DFT results

GLLB-SC run on orthorhombic palladium diselenide finished: calculated GLLB-SC band gap = 0.09 eV [expt.: band gap 0.5 eV (layered pentagonal, optical transmission and reflection)]